Calculated properties

Crystal, Symmetry, System, expt., Functional, Result
Hf5Si3, P63/mcm, "Fe substituting for Si, 16.7% Fe", -, r2SCAN meta-GGA, unit cell dimension a 7.846 Å; cell parameter along the c axis 5.541 Å; average distance from the impurity site to the 11 nearest atoms 2.869 Å; volume change per atom 0.544 %
ScTiN, Pnma, -, -, r2SCAN meta-GGA, unit cell dimension a 5.337 Å; cell length b 3.157 Å; cell parameter along the c axis 10.16 Å
Ca2Au4Zn3Sn, P-4m2, -, -, r2SCAN meta-GGA, unit cell dimension a 4.325 Å; cell parameter along the c axis 11.17 Å
plutonium monosilicide (PuSi), Pnma, -, "a = 7.933, b = 3.847, c = 5.727 Å (diffraction, on the paper's own axes), density = 10.15 g/cm³ (FeB type, X-ray density)", DFT (PBEsol), unit cell dimension a 7.812 Å; cell length b 3.810 Å; cell parameter along the c axis 5.622 Å; volumetric mass density 10.80 g/cc; average distance from each atom to its closest neighbor 2.673 Å; smallest interatomic separation 2.403 Å